TaVCo2Ni2Si6 (Pm, #6), (2+2) SL by PBEsol -> volume 13 Å³ per atom
CuCNS (P63mc, #186) by PBEsol -> volume 17 Å³ per atom [observed: CuCNS (Pbca): volume 16.53 Å³/atom (diffraction)]